Calculated properties

LDA gives ordered In0.5Ga0.5Cl3 (space group #5) a bulk elastic modulus of 22 GPa.

PBEsol predicts that Al3ZnNi2Y3 (space group #189) has a mean atomic volume of 18 Å³/atom.

PBEsol gives Rh12ZrHfY2 (space group #139) a N(E) within ~0.4 eV of EF of 0.942 states/eV per atom.

AM05 gives Sb3Al2P4As (space group #160) a N(E) within ~0.2 eV of EF of 0.088 states/eV per atom.

N12 gives Al2Ti (space group #65) (+0.75% biaxial strain parallel to (100)) a N(E) within ~0.2 eV of EF of 0.434 states/eV per atom, a strain energy of 0.718 meV per atom and an average in-plane normal stress (+ tensile, − compressive) of 1.639 GPa.

HSE06+D3(BJ) predicts that C12H16NiO2S8 (space group #2) (external pressure of 4 GPa) has a mean atomic volume of 10 Å³/atom. When C12H16NiO2S8 (P-1) at ambient pressure is measured, the volume is 12.35 Å³/atom (150 K, diffraction).

PET-MAD-S 1.6 (machine-learned potential) predicts that ordered GeS0.4Se0.6 (space group #139) has a lowest zone-centre optic mode frequency (negative when imaginary) of -142.3 cm-1.

MS-PBEl predicts that WLaN3 (space group #12) (remark: doubtful: it includes the strain energy of another functional's geometry) has a formation energy from the elements of -0.8 eV per atom.

evGW0@PBEsol gives BiInCs2I6 (space group #225) (+3% biaxial strain parallel to (111)) a calculated direct band gap of 1.148 eV.

WC gives Sn3CoMn2 (space group #65) a magnetization M of 0.8 μB per atom.

vdW-DF3-opt1 predicts that NiAs-type VS (external pressure of 10 GPa) has a mean atomic volume of 12 Å³/atom. When VS (P63/mmc) at ambient pressure is measured, the volume is 14.21 Å³/atom (diffraction).

HSE06 predicts that GaFeZr2C (space group #123) (remark: not the ground state) has a formation energy from the elements of -0.5 eV per atom.

MS1 gives ordered Ti3Te0.5S0.5 (space group #6) (remark: doubtful: it includes the strain energy of another functional's geometry) a formation energy from the elements of -0.6 eV per atom.

SevenNet-l3i5 (machine-learned potential) gives AlAu5NiRu (space group #25) a VRH shear modulus G of 18.95 GPa, a polycrystalline Young's modulus (Hill) of 54.63 GPa, a Poisson's ratio from the Hill-averaged bulk and shear moduli of 0.441, an aggregate compressional wave velocity VP of 3.476 km/s, a transverse elastic wave velocity in the polycrystal of 1.126 km/s and a Debye characteristic temperature from elastic data of 150.6 K.

r²SCAN gives Sn4Ir (space group #68) (-1% [001] uniaxial strain) a σ_uniaxial (tensile > 0) of -1.249 GPa.

M06-SX predicts that LiTiRhSn (space group F-43m) has a calculated direct band gap of 2.341 eV.

HSE06+D3(BJ) gives Re2Mo2S5TeSe2 (space group #6) (+1.5% [100] uniaxial strain) a N(E) within ~0.4 eV of EF of 0.308 states/eV per atom, a strain energy of 1.854 meV per atom and a σ_uniaxial (tensile > 0) of 2.204 GPa.

vdW-DF3-opt1 gives Al2CuTi2 (space group #107) (+2% biaxial strain parallel to (001)) a N(E) within ~0.2 eV of EF of 0.666 states/eV per atom.

PBEsol gives an isolated sheet of SnTiTeS3 (remark: doubtful: differences from other cells or methods may come from unequal k-meshes, smearings or other settings) an average two-dimensional elastic modulus E2D of 57.87 N/m.

PBEsol gives Be2Cd3S5 (space group #44) a me* of 0.21 mₑ.

r2SCAN+D3(BJ) predicts that ReMo4S9Te (space group #8) has a magnetization M of 0.0 μB per atom.

PBEsol gives Co5Ti (space group #216) (same cell size and shape as HfCo5) (remark: doubtful) a C44 of 95.47 GPa, a maximum local spin moment of 1.706 μB, a Poisson's ratio from the Hill-averaged bulk and shear moduli of 0.287, an aggregate compressional wave velocity VP of 5.969 km/s, a transverse elastic wave velocity in the polycrystal of 3.262 km/s and a Debye characteristic temperature from elastic data of 473.1 K.

LDA gives wollastonite-type CaGeO3 a calculated direct band gap of 3.595 eV.

r²SCAN predicts that Au4Pd3Hf2 (space group #12) (+2.4% axial strain along [010] at fixed cross-section) has a mean nearest-neighbor separation of 2.823 Å, a shortest center-to-vertex distance in the Pd coordination polyhedron of 2.778 Å and a longest Pd bond length in the first coordination shell of 2.997 Å.

AM05 predicts that Ta3Hf (space group #225) has a bulk elastic modulus of 182 GPa.

PBEsol predicts that UCa2P2O10 (space group #12) (remark: doubtful) has a directional harmonic mean hole mass ⟨1/mh*⟩⁻¹ of 3.390 mₑ.

HSE06 predicts that YCd2SrTe4 (space group #65) (remark: doubtful: it includes the strain energy of another functional's geometry) has a relative energy vs. P2/m ordering of -69.65 meV per atom.

PBEsol predicts that Pb2GeHgTe4 (space group #65) has a N(E) within ~0.2 eV of EF of 0.346 states/eV per atom.

PBEsol gives Al2Hf2C (space group #166) a mean atomic volume of 17 Å³/atom.

r2SCAN+rVV10 predicts that GeBiSbTe4 (space group #8) has a mean atomic volume of 32 Å³/atom.

PET-OMat-S (machine-learned potential) gives Al2RhRu2Ta (space group #99) a mean atomic volume of 15 Å³/atom.

r²SCAN gives TiZrHf2N4 (space group #12) (+3% biaxial strain parallel to (100)) a unit-cell parameter a of 10.28 Å, a cell parameter along the b axis of 3.265 Å, a cell parameter along the c axis of 5.656 Å, a calculated density of 9.825 g/cm3, a mean nearest-neighbor separation of 2.226 Å and a shortest center-to-vertex distance in the Ti coordination polyhedron of 2.264 Å.